Simulation summary

Mn₃Fe₂Ge₃O₁₂ garnet by r2SCAN+U (remark: without LO-TO splitting) -> highest Γ-point phonon frequency 835 cm^-1
ordered Cd₀.₂₅Zn₀.₇₅O (Pmn2₁) by DFT (r2SCAN) (remark: without LO-TO splitting) -> highest Γ-point phonon frequency 547 cm^-1
K₃Nb(O₂)₄ (I-42m) by DFT (r2SCAN) (remark: without LO-TO splitting) -> highest Γ-point phonon frequency 911 cm^-1; vs measured: highest zone-centre phonon = 840 cm⁻¹ (powder, room-temperature Raman)
Ba3Er2O5Cl2 (I4/mmm) by DFT (r2SCAN) (remark: has imaginary modes; without LO-TO splitting) -> highest Γ-point phonon frequency 702 cm^-1
Li₃AlGeO₅ (Pna2₁) by DFT (r2SCAN) (remark: without LO-TO splitting) -> highest Γ-point phonon frequency 877 cm^-1
SrCoO₃ (C2/c) by r2SCAN+U (remark: has imaginary modes; without LO-TO splitting) -> highest Γ-point phonon frequency 678 cm^-1
Cd₃Se₂S (Cc) by r2SCAN+rVV10 (remark: without LO-TO splitting) -> highest Γ-point phonon frequency 279 cm^-1
ThB₄O₈ (C2/c) by DFT (r2SCAN) (remark: without LO-TO splitting) -> highest Γ-point phonon frequency 1192 cm^-1